DFT results

According to DFT-PBE, EuAuSb in #194 has a longitudinal wave velocity vl of 2.96 km s⁻¹, a transverse acoustic velocity of 1.62 km s⁻¹ and a T_Debye of 177 K.
In experiments on Cu (Fm-3m), the bulk modulus is 137 GPa (300 K). At the BLYP level, fcc Cu shows a B0 of 116 GPa.
According to PBEsol+U, on the crystal relaxed again in that, rutile-type MnF2 has a highest Γ-point phonon frequency including LO-TO splitting of 479 cm^-1.
Experimentally, K2Se (Fm-3m) has a = 7.68 Å (fluorite, X-ray diffraction). At the SCAN level, antifluorite K2Se in #225 shows an a-axis length of 7.646 Å.
According to vdW-DF3-opt2, Li2PbGeS4 in #121 has an average volume per atom of 20.7 Å^3/atom.
According to DFT (r2SCAN), NaBH4 in #137 has a polycrystalline shear modulus G of 12.8 GPa, a polycrystalline Young's modulus E of 32.5 GPa and an isotropic transverse contraction ratio of 0.266.
According to DFT (r2SCAN), beta-NaFeO2-type ZnGeN2 has a cohesion energy of 4.07 eV atom⁻¹.
At the r2SCANh level, 1T-ZrSe2 in #164 shows a formation energy of -1.63 eV atom⁻¹.
When AuCl3 (P21/c) is measured, the volume is 26.81 Å³/atom (diffraction). At the DFT-PBEsol level, AuCl3 in #14 shows an average volume per atom of 27.6 Å^3/atom.
According to HSE06+D3, ErFeO3 orthoferrite (remark: of the electrons alone, at long wavelengths) has a refractive index (RI) of 2.23 and a linear birefringence of 0.0558.
As measured, FeSb2O4 (P42/mbc) has an ordered moment of 3.8 μB (for Fe, roughly, at 4.2 K, by neutron diffraction, on a powder). At the LAK level, schafarzikite (FeSb2O4) shows a spin magnetic moment μS on the iron atom of 3.46 Bohr magnetons.
According to DFT (r2SCAN), Mn4Nb2O9 in P-3c1 has a cohesion energy of 5.86 eV atom⁻¹.
When CuInS2 (I-42d) is measured, the volume is 21.22 Å³/atom (diffraction). According to DFT-PBE, chalcopyrite CuInS2 in I-42d has an average volume per atom of 21.8 Å^3/atom.
According to QSGW with the vertex, Zn2MoO4(TeO3) in #4 (single point on the r2SCAN geometry) has a computed band gap Eg of 6.40 eV.
According to B3LYP, LiH in Fm-3m (on the r2SCAN structure) has a computed band gap Eg of 4.75 eV.
At the B3LYP level, delafossite LaCuO2 shows a computed band gap Eg of 4.44 eV.